First-principles data

crystal; space group; functional; remark; E_form [eV atom⁻¹]; measured
BInNP; P3m1; PBE; -; -0.1; -
NbP2Ta; P-3m1; SevenNet-0 (machine-learned potential); -; -0.9; -
zirconium germanate; Pmmn; LDA; -; -2.7; -
InN4Sc3; Cmmm; PBE; doubtful: it includes the strain energy of another functional's geometry; -1.3; -
AgBi4Co; P21/c; SevenNet-l3i5 (machine-learned potential); -; 0.1; -
CaIn2; P63/mmc; PBE; -; -0.4; -
Co8Ta2TiW; P3m1; MACE-MPA-0 (machine-learned potential); -; -0.2; -
NiPdRh4S8; F-43m; revPBE; doubtful: it includes the strain energy of another functional's geometry; -0.4; -
MoNbSe3Te; P3m1; MS2; doubtful: it includes the strain energy of another functional's geometry; -0.7; -
rutile hafnium oxide; -; SCAN; -; -3.9; HfO2 (P21/c): formation enthalpy = -1145 kJ/mol (298 K, Barin thermochemical tables)
LiPdCu; Imma; PBE; -; -0.2; -
C3NbTaW; Imm2; PBE; -; -0.4; -